First-principles data

* Zr2P2ClBr, sheet: DFT (PBEsol) (remark: doubtful) ionization energy 4.1 eV
* AuAg3In2 in P-6m2, at 8 GPa: DFT (r2SCAN) density of states within about 0.2 eV of the Fermi level 0.200 states/eV per atom
* Al5GaP6 in P31m, biaxially strained by +0.8% in the (0001) plane: PET-MAD-S 1.6 (machine-learned potential) lowest optical phonon at the zone centre (negative if imaginary) 105.0 cm⁻¹
* Ti5C2N3 in R-3m, -1% biaxial strain in the (0001) plane: MS2 calculated band gap 0.0 eV
* Ga2B3P5 in Imm2, +1.2% strain applied along the [001] axis: DFT (PBE) calculated band gap 0.3 eV
* CeRhCd2In3 in P-4m2, biaxially strained by +3% in the (100) plane: DFT (PBEsol) magnetic moment 0.1 μB per atom
* Ga2TeSe in P3m1, biaxially strained by +0.8% in the (0001) plane: MACE-MPA-0+D3(BJ) (machine-learned potential) (remark: without LO-TO splitting) highest zone-center phonon 268 cm⁻¹
* InAl2N3 in Cmc21, -1% biaxial strain in the (001) plane: PBE0@PBE calculated smallest direct gap 4.245 eV
* W2S3Se in P-6m2, P-6m2 order with 15% unlike pairs: DFT (r2SCAN) (remark: doubtful: it includes the strain energy of another functional's geometry) energy relative to the P3m1 order 1.910 meV/atom
* rock salt CdTe in Fm-3m: rSCAN volume 28 Å³ per atom; vs experimental value: CdTe (F-43m): volume = 34.01 Å³/atom (diffraction)
* SnMgO2, sheet: DFT (PBEsol) (remark: doubtful) electron affinity 3.0 eV
* K2PtCl6-type Rb2MoCl6: DFT (PBE) (remark: without LO-TO splitting) highest zone-center phonon 318 cm⁻¹
* Zn4SSe3 in R3m: optB88-vdW formation energy -0.8 eV per atom
* GeSi2O6 in C2, (001)-plane biaxial strain: +3%, cell clamped out of plane: rigid-ion Morse (force field) energy relative to the unstrained cell 5.409 meV/atom, mean in-plane stress, positive in tension 2.008 GPa
* Sn3Si4C5Ge2 in Cm, pressure: 1.5 GPa: DFT (PBE) density of states within about 0.4 eV of the Fermi level 0.197 states/eV per atom
* 4H-ZnS, (0001)-plane biaxial strain: +1.6%, cell clamped out of plane: HSE03 calculated smallest direct gap 3.121 eV; vs experimental value: unstrained ZnS (4H, P63mc): band gap = 3.85 eV
* Nb4AsP3 in Cm: DFT (PBE) (remark: doubtful) density of states within about 0.2 eV of the Fermi level 0.158 states/eV per atom
* MnHg2Sn2 in Fmmm: TPSS magnetic moment 0.2 μB per atom
* La2NiTiO6 in P4/mmm: SevenNet-l3i5 (machine-learned potential) volume 12 Å³ per atom
* Cs3Bi in Fm-3m: mBJ calculated band gap 1.1 eV; vs experimental value: band gap = 0.55 eV (β)
* h-BN in P6_3/mmc, pressure: 4 GPa: rev-vdW-DF2 volume 8 Å³ per atom; vs experimental value: BN (P63/mmc) at ambient pressure: volume = 9.04 Å³/atom (diffraction)
* cubic HfO2 in Fm-3m: mBJ calculated smallest direct gap 5.705 eV; vs experimental value: HfO2 (phase not stated): smallest direct gap = 5.9 eV
* Ge5SiN8 in F-43m, +1.5% strain applied along the [001] axis: DFT (PBE) energy relative to the unstrained cell 2.021 meV/atom, uniaxial stress, positive in tension 4.261 GPa
* BaCaTi2O6 in P4/mmm, biaxially strained by +1% in the (001) plane: DFT (PBEsol) energy relative to the unstrained cell 2.769 meV/atom, mean in-plane stress, positive in tension 3.650 GPa
* Ti2MoAlC2 in P6_3mc, biaxially strained by -1% in the (11-20) plane: DFT (r2SCAN) lattice constant a 3.024 Å, lattice constant c 18.34 Å, density 5.505 g/cm³, mean distance to the nearest neighbour 2.201 Å, shortest distance from C to its first shell of neighbours 2.061 Å, longest distance from C to its first shell of neighbours 2.194 Å
* TaMoTe4 in P-6m2, +1.2% biaxial strain in the (0001) plane: rev-vdW-DF2 lattice constant a 3.649 Å, lattice constant c 13.78 Å, density 8.231 g/cm³, mean distance to the nearest neighbour 2.776 Å, shortest distance from Ta to its first shell of neighbours 2.798 Å, longest distance from Ta to its first shell of neighbours 2.798 Å
* In3Ga2AlN6 in P3m1: DFT-LDA (remark: doubtful: it includes the strain energy of another functional's geometry) formation energy -0.6 eV per atom
* V2AlC MAX phase in P63/mmc, at 3 GPa: DFT (PBE) volume 12 Å³ per atom
* CsCl-type CoFe, pressure: 5 GPa: DFT (PBEsol) magnetic moment 2.2 μB per atom; vs experimental value: CoFe (Pm-3m) at ambient pressure: saturation moment per atom = 2.42 μB (ordered alloy)
* ferroelectric NaNO2: DFT (r2SCAN) calculated smallest direct gap 3.045 eV; vs experimental value: optical gap = 3.14 eV (single crystal, 298 K, approximate, optical absorption edge)
* Sn3N4 in I-43d: MACE-MPA-0 (machine-learned potential) bulk modulus 111 GPa; vs experimental value: Sn3N4 (γ, spinel, Fd-3m): bulk modulus = 149 GPa (equation of state)
* LaYO3 in Cm: DFT (r2SCAN) lattice constant a 14.41 Å, lattice constant b 3.623 Å, lattice constant c 8.888 Å, density 6.017 g/cm³, mean distance to the nearest neighbour 2.302 Å, β of the conventional cell 100.2 °